Simulation summary

AM05 gives Cu2InO4 (I41/a) a density of states within about 0.4 eV of the Fermi energy of 0.482 states/eV per atom. SCAN+rVV10 gives a (001)-oriented Hf2Ta2C3 surface (C2/m) (10.6 Å thick layer) (remark: doubtful: it includes the strain energy of another functional's geometry) a surface energy of 2.7 J m-2. MS0 gives a (001)-oriented YRuSn2 surface (Cmcm) (11.0 Å thick layer) a density of states within about 0.2 eV of the Fermi energy of 0.548 states/eV per atom. r²SCAN+SOC predicts that BaYIn2 (P4/mmm) has an atomic volume of 32 A^3/atom. HSE03 predicts that an As substitutional on Ge in Mn2Ge (P63/mmc) (x_As = 25%) has a density of states within about 0.4 eV of the Fermi energy of 0.617 states/eV per atom, a DOS spin polarization near E_F of -48.90 %, a net spin magnetisation per cell of 33.47 μ_B and a largest local magnetic moment (spin contribution) of 4.259 μ_B. rMGGAC predicts that a N substitutional on C in Cr23C6 (Fm-3m) (1 in every 6 substituted) has a density of states within about 0.4 eV of the Fermi energy of 0.805 states/eV per atom. r²SCAN+SOC gives a neutral missing Cl atom (site 2 of 2) in beta-technetium trichloride (32-atom supercell) a density of states within about 0.4 eV of the Fermi energy of 0.647 states/eV per atom. optB86b-vdW gives an isolated sheet of ZrSeTe (P63mc) (3-layer stack) a density of states within about 0.2 eV of the Fermi energy of 0.242 states/eV per atom. r²SCAN+D3(BJ) gives an isolated sheet of chloromagnesite (magnesium chloride) (1 monolayer) an electron band mass of 0.41 m_0. r²SCAN predicts that an Al substitutional on Ge (5-fold site) in CaZn4Ge3 (P4/mmm) (1 in every 12 substituted) has an energy of substitution of 0.1 eV. r²SCAN predicts that a (001)-oriented Ag2ZnF5 surface (Cmcm) (10.6 Å thick layer) has a vacuum work function of 7.1 eV. LDA gives Mg11YCu (C2/m) (remark: doubtful: it includes the strain energy of another functional's geometry) a formation energy from the elements of 0.0 eV per atom. In the lab, CaTiF6 (R-3m) shows a volume of 16.99 Å³/atom (diffraction). r²SCAN+D3(BJ) predicts that CaTiF6 (Fm-3m) has an atomic volume of 17 A^3/atom. HSE06 predicts that a Mg substitutional on Ti in trititanium aluminide (Ti3Al) (P63/mmc) (1 in every 18 substituted) (remark: doubtful: it includes the strain energy of another functional's geometry) has an energy of substitution of 1.0 eV. LDA gives a (100) film of ScAlGe (about 8 Å thick (on the ordered crystal's own axes), with In for the outermost Al) a vacuum work function of 3.5 eV. optPBE-vdW predicts that SrPdAs (Cmcm) has an atomic volume of 24 A^3/atom. AM05 gives a (110)-oriented CoPt4Ni surface (P4/mmm) (3.8 Å thick layer) (remark: doubtful: it includes the strain energy of another functional's geometry) a surface energy of 2.6 J m-2. vdW-DF2 gives a (100)-oriented TiNb3Ga2 surface (Cmmm) (10.7 Å thick layer) a vacuum work function of 4.4 eV. PET-MAD-S 1.6 (machine-learned potential) gives a neutral N interstitial in HfTi5Nb2N8 (I4/mmm) (supercell size: 32 atoms, reference: pure elements) a formation energy E_f of 3.8 eV. LDA predicts that an isolated sheet of ZrSn2Se6 has an electron affinity χ of 6.1 eV. PBEsol gives a (100)-oriented LiAuS2 surface (C2/m) (6.7 Å thick layer) a surface energy of 0.2 J m-2. PBEsol gives an Al substitutional on W in ditungsten boride (W2B) (I4/mcm) (1 in every 16 substituted) an energy of substitution of 0.3 eV. HSE06 gives an In substitutional on Al (next to 6 Al and 6 Cu) in NiCu2Al2 (R3m) (1 in every 14 substituted) a density of states within about 0.4 eV of the Fermi energy of 0.323 states/eV per atom. r²SCAN+rVV10 gives a Sn substitutional on In (site 3 of 5) in ordered InP0.4Sb0.6 (Cm) (1 in every 15 substituted) (remark: doubtful) a net spin magnetisation per cell of 0.111 μ_B and a largest local magnetic moment (spin contribution) of 0.018 μ_B. MVS predicts that a (010)-oriented TaMoN surface (Cm) (4.4 Å thick layer) has a density of states within about 0.2 eV of the Fermi energy of 0.436 states/eV per atom. r²SCAN predicts that BaPdNiGa (R3m) has a calculated band gap of 0.0 eV. BLYP+U predicts that GdPd2SiGe (Cmcm) has a net spin moment of 1.4 μB/atom. PET-OMAD-S (machine-learned potential) gives Au7Ag2In2 (C2/m) (remark: without LO-TO splitting) an ω_max(Γ) of 187 cm^-1. BEEF-vdW gives a neutral H interstitial defect in Ta4Ru5Zn (P4/mmm) (supercell size: 40 atoms, reference: pure elements) (remark: doubtful: it includes the strain energy of another functional's geometry) a formation energy E_f of 0.8 eV. PBEsol gives AgInZrTe3 (P21/m) (remark: without LO-TO splitting) an ω_max(Γ) of 205 cm^-1. r²SCAN predicts that a Pb substitutional on Si (4-fold site) in Ca2MgPt4Si3 (P-4m2) (1 in every 12 substituted) has a density of states within about 0.4 eV of the Fermi energy of 0.465 states/eV per atom. SOGGA gives a neutral missing Zn atom in Ni9Zn2Sb (P4/mmm) (supercell size: 48 atoms, reference: pure elements) (remark: doubtful: it includes the strain energy of another functional's geometry) a formation energy E_f of 2.9 eV.